First-principles data

ScTe (Fm-3m); PET-OMat-S (machine-learned potential); volume per atom: 25.6 Å³/atom [measured: ScTe (P63/mmc): volume = 24.71 Å³/atom (293 K, diffraction)]